Simulation summary

AlN; PBEsol; average volume per atom: 10.6 A^3/atom [experiment: volume = 10.43 Å³/atom (diffraction)]